DFT results

ordered CdS0.25Se0.75 (Cm); revM11; calculated smallest direct gap: 6.002 eV
CsYSeTe (R3m); HSE06; calculated smallest direct gap: 2.807 eV
NaSnSb (R3m); HSE12s; calculated smallest direct gap: 0.584 eV
aluminium selenide (P3m1); HLE17; calculated smallest direct gap: 2.682 eV; vs lab value: Al2Se3 (wurtzite, P63mc): band gap = 3.1 eV (298 K)
stannite CZTSe, -2% biaxial strain parallel to (110); HISS; calculated smallest direct gap: 1.149 eV; energy relative to the unstrained cell: 7.276 meV/atom; mean in-plane stress, positive in tension: -2.557 GPa; vs lab value: unstrained Cu2ZnSnSe4 (kesterite, I-4): band gap = 1.0 eV (approximate value)
BiAlO3 (P4mm); CAM-B3LYP; calculated smallest direct gap: 6.527 eV
chlorine azide (Cmc21), at 4 gigapascals; TASK; calculated smallest direct gap: 2.763 eV
Li3AgSi2O6 (P21), at the lattice parameters of Li3AgGe2O6; r2SCAN; calculated smallest direct gap: 2.765 eV
ordered Al1.5Ga0.5S2Se (Cm), at the lattice parameters of Al3InS4Se2; HSE06; calculated smallest direct gap: 3.197 eV
GeSeH2 (Cm); HSE06; calculated smallest direct gap: 3.188 eV
corundum-type indium(III) oxide (R-3c), -0.75% biaxial strain parallel to (11-20); HSE06; calculated smallest direct gap: 2.774 eV; vs lab value: unstrained In2O3 (Ia-3): band gap = 2.6 eV
ordered Cs0.8K0.2F (I4); r2SCAN; calculated smallest direct gap: 6.281 eV
8H-silicon carbide, [1-100] axis strained uniaxially by +3%; r2SCAN0; calculated smallest direct gap: 4.709 eV; vs lab value: unstrained SiC (3C, F-43m): smallest direct gap = 6.0 eV (298 K)
HfSn2S3Se3 (P3m1); rVV10; calculated smallest direct gap: 0.991 eV
Ge3Si (P-4m2), -1.5% uniaxial strain along [001]; PBEsol; calculated smallest direct gap: 0.506 eV
La4Ti3O12 (R-3), +1.5% biaxial strain parallel to (0001); DD-RSH-CAM; calculated smallest direct gap: 5.510 eV; vs lab value: unstrained La4Ti3O12 (R-3): band gap = 3.9 eV (powder, diffuse reflectance)